Benchmark for C18H18N8Pd (P-1)

Volume: calculated: r2SCAN+rVV10 9.09 Å³/atom | experiment: 9.71 Å³/atom (293 K, diffraction)